DFT results

formula  space group  case  theory  remark  result  expt.
Rh2CuSi  Fm-3m  -  PET-MAD-S 1.6 (machine-learned potential)  -  lowest optical phonon at the zone centre (negative if imaginary) 189.0 cm⁻¹  -
CuZnBi  F-43m, cubic  lattice parameters set to CuSnBi values  PET-OMat-S (machine-learned potential)  -  lowest optical phonon at the zone centre (negative if imaginary) 29.55 cm⁻¹  -
monoclinic lutetium oxyfluoride  -  -  r²SCAN  -  mean distance from the Lu site to its 7 nearest neighbours 2.248 Å  -
Cs2KCo3Se6  C2/m, monoclinic  -  PBEsol+U  -  hole mass (harmonic mean over directions) 0.436 m_e; energy of mixing from KCoSe2 and CsCoSe2 in the R-3m structure 7.825 meV/atom  -
Cd2MnI6  P-31m, trigonal  -  HISS  -  net magnetic moment 0.56 μB/atom  -
Ti3Fe2Pd  P4/mmm, tetragonal  -  MACE-MPA-0 (machine-learned potential)  -  volume 13.9 Å³/atom  -
Pb3InO  Pm-3m, cubic  -  HSE  -  calculated band gap 0.00 eV  -
AgSbS  Pmn21, orthorhombic  lattice parameters set to CuSbS values  WC  -  density of states within about 0.2 eV of the Fermi level 0.306 states/eV per atom  -
LaSeO3Cl  P21/m, monoclinic  -  r²SCAN  -  volume 23.6 Å³/atom  -
PtAl5  I4/mcm  -  DFT-LDA  -  density of states within about 0.4 eV of the Fermi level 0.246 states/eV per atom  -
Ba2SrS3  P-3m1, trigonal  -  PET-OMAD-S (machine-learned potential)  -  volume 30.1 Å³/atom  -
magnesite (MgCO3)  R-3c  at 10 GPa  PET-OMAD-S (machine-learned potential)  -  shear modulus (Hill average) 85.24 GPa; Young's modulus (Hill average) 216.8 GPa; elastic constant C11 339.2 GPa; elastic constant C12 104.2 GPa; elastic constant C13 94.73 GPa; elastic constant C33 202.4 GPa  MgCO3 (R-3c) at ambient pressure: C11 = 259 GPa (ultrasonic); MgCO3 (calcite type, R-3c) at ambient pressure: shear modulus = 67.93 GPa (298 K, Hill average from measured single-crystal stiffnesses, ultrasonic pulse); MgCO3 (magnesite, R-3c) at ambient pressure: Young's modulus = 169.7 GPa, C12 = 75.6 GPa, C13 = 58.8 GPa (298 K), C33 = 156 GPa
TiNb2Sb  Ama2  -  GGA-PBEsol  -  elastic Debye temperature 315.3 K  -
PdCo8  I4/mmm, tetragonal  (001) plane strained biaxially by +2%  MEAM (force field)  -  energy relative to the unstrained cell 9.992 meV/atom; mean in-plane stress, positive in tension 6.578 GPa  -
Pb5HgSe3Te3  P3m1, trigonal  -  GGA-PBEsol  -  mean electron effective mass 0.16 m_e  -
Ba2MgAgAu4Zn4  C2/m  -  PET-OMat-S (machine-learned potential)  -  bulk modulus 55 GPa  -
CuInGeS4  I-4  +2% biaxial strain in the (100) plane  GGA-PBEsol  -  energy relative to the unstrained cell 3.395 meV/atom; mean in-plane stress, positive in tension 1.224 GPa  -
K2HgSe2  I4/mmm, tetragonal  -  DFT-LDA  -  hole mass (harmonic mean over directions) 0.908 m_e  -
Sb2Se2Te  R-3m, rhombohedral  pressure: 1.5 GPa  r²SCAN+D4  -  calculated smallest direct gap 0.447 eV  -
SrCaHg2Sn2  P3m1, trigonal  -  HSE  -  calculated band gap 0.00 eV  -
GaB4AsP3Sb  P1  -  DSH  -  calculated band gap 1.60 eV  -
InGa2Sb3  Cmc21, orthorhombic  -  AK13  -  calculated band gap 0.33 eV  -
ScSbO4  Cmmm, orthorhombic  uniaxial [010] strain of -1.6%  RS-DDH  -  calculated band gap 3.83 eV  -
BaMgTe2  Cm  -  GGA-PBEsol  -  volume 32.8 Å³/atom  -
InB2P2Sb  P3m1, trigonal  -  BEEF-vdW  -  bulk modulus 83 GPa  -
Ag2CuIn  Pmm2, orthorhombic  -  MACE-MPA-0 (machine-learned potential)  doubtful: it relaxed to a cell whose proportions differ from the given one's by over 8%; without LO-TO splitting  highest zone-center phonon frequency 144 cm-1  -
iodine trichloride (ICl3)  P-1, triclinic  pressure: 2 GPa  PET-OMAD-S+D3(BJ) (machine-learned potential)  without LO-TO splitting  highest zone-center phonon frequency 352 cm-1  -
TlHSnF6  P1, triclinic  -  GGA-PBEsol  -  formation energy -2.14 eV/atom  -
ReMo3S4Se2Te2  P3m1  -  r²SCAN+D3(BJ)  -  formation energy -0.59 eV/atom  -
Co4P4SeS3  R3, rhombohedral  -  PBEsol+U  -  longitudinal speed of sound in a polycrystal 7.726 km/s; transverse speed of sound in a polycrystal 4.814 km/s; elastic Debye temperature 669.1 K  -
Ta5VN6  P-6, hexagonal  -  GGA-PBEsol  doubtful  resistivity from phonons at 300 K (in the basal plane) 38.36 μΩ cm; resistivity from phonons at 300 K (along c) 32.42 μΩ cm; electron-phonon coupling constant λ 0.111; electrons' mean free path at 300 K 18.43 nm  -
TaNbAg  P4/nmm  -  GGA-PBEsol  -  lowest optical phonon at the zone centre (negative if imaginary) 73.76 cm⁻¹; resistivity from phonons at 300 K (in the basal plane) 19.84 μΩ cm; resistivity from phonons at 300 K (along c) 20.02 μΩ cm; electron-phonon coupling constant λ 0.442; electrons' mean free path at 300 K 6.671 nm  -